We ran GGA-PBEsol on ordered GaSb0.25As0.75 [#215] and found that its isotropic shear modulus μ (Hill approximation) is 38.49 GPa, its Young's modulus E in the Hill approximation is 96.13 GPa, its E_mix (ref. GaSb and GaAs, both F-43m) is 25.11 meV per atom, its VRH Poisson's ratio is 0.249, its empirically estimated Vickers hardness is 5.812 GPa and its polycrystalline P-wave velocity is 4.624 km/s.
We ran WC on GaBSb2(11-20) [#160] (4.0 Å film) and found that its CBM depth below vacuum is 3.92 eV.
When a 2D sheet of GeBiSbTe4 [#160] (1 layer) is calculated with LAK, the calculated direct gap Eg,dir is 0.767 eV. In experiments on bulk GeBiSbTe4 (trigonal, R-3m), the band gap is 0.2 eV.
When Fe2PtNi9 [Cmmm] is calculated with GGA-PBEsol, the density of states N(E) averaged over approximately EF ± 0.4 eV is 1.084 states/eV per atom, the spin polarization near the Fermi level is -51.35 % and the largest atomic spin magnetic moment is 2.817 Bohr magnetons.
When cubic Mo4GaS8(001) (4.8 Å film) is calculated with GGA-PBEsol, the net magnetic moment μ is 0.03 Bohr magnetons per atom.
When a film with its surfaces parallel to the (10-10) planes of ordered Ta0.5Nb0.5N (about 10 Å thick) is calculated with GGA-PBEsol, the unit cell dimension a is 2.899 Å, the unit-cell parameter b is 5.831 Å, the nearest-neighbor distance averaged over all atoms is 2.160 Å and the height difference Δz between the highest and lowest atoms is 8.771 Å.
We ran SCAN on W replacing Mo (W_{Mo}) in NbMoS2Se2 [#156] (1 in 4) (remark: doubtful) and found that its density of states N(E) averaged over approximately EF ± 0.4 eV is 0.367 states/eV per atom.
We ran GGA-PBEsol on ordered Zr0.5Ti0.5O2 [#12] and found that its volume is 12.7 Å^3/atom.
We ran DFT-LDA on a neutral vacant W site (Va_{W}) in NbWS4 [#187] (24-atom cell, from the pure elements) (remark: doubtful: it includes the strain energy of another functional's geometry) and found that its formation energy is 6.43 eV.
We ran HSE on As replacing Si (As_{Si}) (next to 4 Si) in GeSi2 [#156] (1 in 16) and found that its calculated widest DOS gap near the Fermi level EF is 0.449 eV and its calculated E_LUMO − E_HOMO is 0.000 eV.
When chalcopyrite MgSiP2(110) (4.1 Å film) is calculated with r²SCAN, the ionization potential (IP) is 5.85 eV.
When delta-CsPbI3(010) [#62] (7.1 Å film) is calculated with r²SCAN, the CBM depth below vacuum is 3.25 eV.
We ran MACE-MPA-0+D3(BJ) (machine-learned potential) on LuAl3O6 [#8] and found that its formation energy from the elements is -3.33 eV/atom.
We ran GGA-PBE on C14 Laves phase TiFe2 [#194] (remark: doubtful) and found that its unit cell dimension a is 4.766 Å and its length of lattice vector c is 7.756 Å. Measurements on it find a = 4.779, c = 7.761 Å (MgZn2 type, X-ray diffraction).
When Ga replacing Si (Ga_{Si}) (site 1 of 3) in ordered Hf0.5Zr0.5CuSi2 [#99] (1 in 16) is calculated with GGA-PBE, the substitution energy is 0.60 eV.
When TiSi(010) [#65] (8.4 Å film) is calculated with GGA-PBE, the work function is 3.60 eV.
We ran GGA-PBEsol on Mg2AsI(11-20) [#160] (11.0 Å film) and found that its surface energy is 0.35 J m-2.
When rock-salt KI is calculated with GGA-PBEsol, the calculated widest DOS gap near the Fermi level EF is 3.890 eV and the calculated E_LUMO − E_HOMO is 3.890 eV. Measurements on it find a band gap of 6.2 eV (rocksalt).
We ran SevenNet-0+D3(BJ) (machine-learned potential) on a neutral Bi vacancy in Bi2Te3 [R-3m] (35-atom cell, Te-rich) and found that its formation energy is 0.77 eV.
We ran r²SCAN on the (010) surface of TaNbAsP [Imm2] (6.8 Å film) and found that its density of states N(E) averaged over approximately EF ± 0.2 eV is 0.506 states/eV per atom.
We ran HSE on Te replacing I (Te_{I}) in rock-salt NaI (1 in 16) and found that its calculated widest DOS gap near the Fermi level EF is 3.741 eV, its calculated E_LUMO − E_HOMO is 0.000 eV, its total spin moment ms of the cell is 1 Bohr magnetons and its largest atomic spin magnetic moment is 0.438 Bohr magnetons. When undoped NaI (rock salt, Fm-3m) is measured, the band gap is 5.9 eV (mostly low-temperature values).
When In replacing Si (In_{Si}) (5-fold site) in CaIrSi3 [#107] (1 in 15) is calculated with GGA-PBE, the unit cell dimension a is 4.264 Å, the length of lattice vector c is 9.955 Å, the ⟨d⟩ from the doped site to its 5 NNs is 2.785 Å and the ΔV_atom/V_atom is 2.844 %.
When Pb replacing Ga (Pb_{Ga}) in A15 Nb3Ga (1 in 8) is calculated with GGA-PBEsol, the substitution energy is 1.11 eV.
When a 2D sheet of Mn2SbPSe6 [#146] (1 layer) is calculated with r²SCAN, the density of states N(E) averaged over approximately EF ± 0.2 eV is 0.251 states/eV per atom, the spin polarization near the Fermi level is 99.46 % and the largest atomic spin magnetic moment is 3.978 Bohr magnetons.